DFT results

Crystal, Space group, expt., Functional, Result
Mg4IrRhGe2 (magnesium iridium rhodium germanide), P-6m2, -, PET-OMat-S (machine-learned potential), elastic constant C44 53.55 GPa; Poisson's ratio (Hill average) 0.262; longitudinal speed of sound in a polycrystal 5.093 km/s; transverse speed of sound in a polycrystal 2.894 km/s; elastic Debye temperature 367.9 K
HfZrN2, P63/mmc, -, PET-OMat-S (machine-learned potential), elastic constant C44 161.1 GPa; Poisson's ratio (Hill average) 0.225; longitudinal speed of sound in a polycrystal 6.591 km/s; transverse speed of sound in a polycrystal 3.925 km/s; elastic Debye temperature 565.6 K
Ti2SnO6 (titanium tin oxide), P-31m, -, rigid-ion Morse (force field), elastic constant C44 129.1 GPa; Poisson's ratio (Hill average) 0.259; longitudinal speed of sound in a polycrystal 8.436 km/s; transverse speed of sound in a polycrystal 4.811 km/s; elastic Debye temperature 717.1 K
Y-Ir-Au compound Y4Ir3Au, P4/mmm, -, PET-MAD-S 1.6 (machine-learned potential), elastic constant C44 48.12 GPa; Poisson's ratio (Hill average) 0.349
CaSnS2 (calcium tin sulfide), P4/mmm, -, r²SCAN, elastic constant C44 20.88 GPa; Poisson's ratio (Hill average) 0.262; longitudinal speed of sound in a polycrystal 5.224 km/s; transverse speed of sound in a polycrystal 2.966 km/s; elastic Debye temperature 340.7 K
Ti-Ni-Ag compound TiNiAg, I4mm, -, MACE-MPA-0 (machine-learned potential), elastic constant C44 63.23 GPa; Poisson's ratio (Hill average) 0.332
LiInSe2 (lithium indium selenide), I4_1/amd, "LiInSe2 (Pna21): Debye temperature 265 K (calorimetric, adiabatic microcalorimetry from 2 K)", GGA-PBEsol, elastic constant C44 25.41 GPa; Poisson's ratio (Hill average) 0.230; longitudinal speed of sound in a polycrystal 3.906 km/s; transverse speed of sound in a polycrystal 2.314 km/s; elastic Debye temperature 274.6 K
La-Cr-Al compound La2CrAl3, P6_3/mmc, -, MACE-MPA-0 (machine-learned potential), elastic constant C44 48.29 GPa; Poisson's ratio (Hill average) 0.256; longitudinal speed of sound in a polycrystal 4.726 km/s; transverse speed of sound in a polycrystal 2.707 km/s; elastic Debye temperature 319.1 K